Compound; Symmetry; System; Functional; Remark; Result; observed
monoclinic CdO6Sr2W(0 0 1) slab; -; terminated by O over 2 Sr, from the bulk band edges; hybrid DFT (HSE06); -; CBM depth below vacuum 0.60 eV; -
ScTaN2 (scandium tantalum nitride); P63/mmc, no. 194; (0001) slab, terminated by a half layer of Sc over N; DFT (r2SCAN); -; workfunction 3.47 eV; -
red copper oxide(1 1 0) slab; Cmcm, no. 63; terminated by Cu over O, from the bulk band edges; hybrid DFT (HSE06); -; VBM depth below vacuum 6.59 eV; Cu2O (Pn-3m): ionisation energy 5.4 eV
AsPRb2Zn2; P-6m2, no. 187; P(Zn), 1c (1/3, 2/3, 0), at the chemical potentials most favorable to the defect; r2SCAN+rVV10 with HSE06 band edges; further charges may be stable; "formation energy E_f of the defect with charge +1 for a Fermi level at the top of the valence band 1.03 eV; formation energy E_f of the defect with charge 0 for a Fermi level at the top of the valence band 1.47 eV; formation energy E_f of the defect with charge -1 for a Fermi level at the top of the valence band 2.39 eV"; -
Sr6ZrO8; Fm-3m; Li on Sr's site, in the growth that favours it most; r2SCAN with HSE06 band edges; -; formation energy with the Fermi level at midgap 0.23 eV; -
rubidium nickel trichloride(11-20) slab; P63/mmc, no. 194; terminated by Cl over RbNiCl, from the bulk band edges; hybrid DFT (HSE06); -; CBM depth below vacuum 3.36 eV; -
cubic diindium trioxide; -; N(O)–V(O) complex; PBE0; -; metastable trap level E_t − E_v (2+/1+) 1.32 eV; -
Ca2MnTa2O8 (calcium manganese tantalum oxide); C2/c, no. 15; (0 0 1) slab, terminated by a half layer of O over 2 O, O, Ca2MnTa2, O, 2 O, 2 O and 2 O, from the bulk band edges; r2SCAN+U; -; VBM depth below vacuum 5.88 eV; -
ZnPt3O6; Cmmm; Pt and Zn on each other's sites, charge: 0; DFT (r2SCAN); -; antisite pair formation energy (nearby sites) 1.42 eV; -
Fe7Co; Immm; (001) surface, ending in FeCo over 2 Fe; DFT (r2SCAN); -; workfunction 4.84 eV; -
CuBSeS; I212121; (011) surface, ending in Cu over Se, from the bulk band edges; hybrid DFT (HSE06); -; CBM depth below vacuum 2.77 eV; -
La2CuGaSe5 (lanthanum copper gallium selenide); Cmc21, no. 36; V(Ga), Δμ at the growth limit of lowest defect ΔH_f; r2SCAN+rVV10 with HSE06 band edges; further charges may be stable; formation energy with the Fermi level at midgap 1.78 eV; -
Ti-Zn-Bi compound Ti6ZnBi; Pm-3, no. 200; (1 1 1) slab, terminated by a half layer of Zn over 3 Ti; DFT (r2SCAN); -; workfunction 3.64 eV; -
Y6MoO12 (yttrium molybdenum oxide); R-3, no. 148; Mg(Y), Δμ at the growth limit of lowest defect ΔH_f; r2SCAN with HSE06 band edges; further charges may be stable; "formation energy E_f of the defect with charge +1 for a Fermi level at the top of the valence band 0.72 eV; formation energy E_f of the defect with charge -1 for a Fermi level at the top of the valence band 3.05 eV"; -
monoclinic hafnium(IV) oxide; P21/c, no. 14; Sc(Hf)–H(i) complex; hybrid DFT (HSE06); -; "total magnetization for charge state q = +1 1 μB; total magnetization for charge state q = 0 0 μB; total magnetization for charge state q = -2 0 μB"; -
La3ZnO; Imma; (011) surface, ending in half a plane of O over La; r2SCAN+rVV10; -; surface relaxation Δz of the outer O atoms (relative to the slab center, outward positive) -0.44 Å; -
LiCuCO3; P21/c; interstitial H, in the growth that favours it most; r2SCAN with HSE06 band edges; -; "formation energy E_f of the defect with charge +1 for a Fermi level at the top of the valence band 0.61 eV; formation energy E_f of the defect with charge 0 for a Fermi level at the top of the valence band 1.50 eV; formation energy E_f of the defect with charge -1 for a Fermi level at the top of the valence band 3.52 eV"; -
KCuZrS3 (potassium copper zirconium sulfide); Cmcm, no. 63; N(S), at (0, 0.38, 0.55), Wyckoff 8f; r2SCAN with HSE06 band edges; -; "acceptor ionization energy (0/1-) 0.01 eV; trap depth E_c − E_t (0/1-) 1.48 eV"; -
NiAs-type PtSb(10-11) slab; -; terminated by Sb over Pt; DFT (r2SCAN); -; workfunction 4.65 eV; -
AgInGeTe4; I-4; Ge on In's site, in the growth that favours it most; r2SCAN+rVV10 with HSE06 band edges; -; "formation energy E_f of the defect with charge +1 for a Fermi level at the top of the valence band -0.36 eV; formation energy E_f of the defect with charge 0 for a Fermi level at the top of the valence band 0.41 eV; formation energy E_f of the defect with charge -1 for a Fermi level at the top of the valence band 1.25 eV"; -
BrO4Y3; Cmcm, no. 63; V(O), Wyckoff 4c, x = 0, y = 0.57, z = 0.25; DD-RSH-CAM; -; "trap level E_t − E_v (1-/2-) 7.02 eV; trap depth E_c − E_t (1-/2-) 0.17 eV"; -
tellurium(IV) fluoride(1 0 0) slab; P212121, no. 19; terminated by F over F (out of TeF), F, Te (out of TeF), F and F, from the bulk band edges; hybrid DFT (HSE06); -; CBM depth below vacuum 4.00 eV; -
Ba2CaV2O8 (barium calcium vanadium oxide); R-3m, no. 166; (01-12) slab, terminated by O over Ba, from the bulk band edges; hybrid DFT (HSE06); -; CBM depth below vacuum 2.00 eV; -
NaGaH4; Cmcm; -; DFT (r2SCAN); -; average volume per atom 13.0 A^3/atom; volume 13.32 Å³/atom (diffraction)
hexagonal dilithium peroxide(10-11) slab; -; terminated by a half layer of Li over Li and O; DFT (r2SCAN); -; surface relaxation Δz of the outer Li atoms (relative to the slab center, outward positive) -0.41 Å; -
Cd2Sn2AsP3; C2; C on P's site, site 2b at 0 0.75 0.5, in the growth that favours it most; r2SCAN+rVV10 with HSE06 band edges; -; formation energy with the Fermi level at midgap 2.65 eV; -
CdCu2GeSTe3; Cm, no. 8; In(Cd); r2SCAN+rVV10 with HSE06 band edges; -; "trap level E_t − E_v (1+/0) 0.74 eV; donor ionization energy (1+/0) 0.02 eV"; -
Ba4Nb0.75Ta1.25O9; P63/m, no. 176; randomly substituted solid solution; DFT (r2SCAN); -; "mixing enthalpy ΔH_mix -0.2 meV/atom; Ω (regular solution model) -0.007 eV per shared site; ρ 6.18 g/cm3; deviation from Vegard's law, (V − V_Vegard)/V_Vegard 0.0 %"; -
lanthanum copper oxysulfide(1 0 0) slab; P4/nmm, no. 129; terminated by LaCuOS over LaCuOS, from the bulk band edges; hybrid DFT (HSE06); -; VBM depth below vacuum 4.33 eV; -
CuInSiTe4(1 0 0) slab; I-4, no. 82; terminated by a half layer of Te over a half layer of Te and CuInSi; r2SCAN+rVV10; -; surface relaxation Δz of the outer Te atoms (relative to the slab center, outward positive) 0.03 Å; -
O10Sc2Se3; P21/c, no. 14; -; DFT (r2SCAN); -; "energy above hull (E_hull) 0.0 meV/atom; cohesive energy E_c 4.78 eV atom⁻¹; ρ 3.66 g/cm3"; -
BaLa2In2O7; P42/mnm; La vacancy; hybrid DFT (HSE06); -; "trap level E_t − E_v (1+/0) 0.55 eV; donor ionization energy (1+/0) 3.54 eV"; -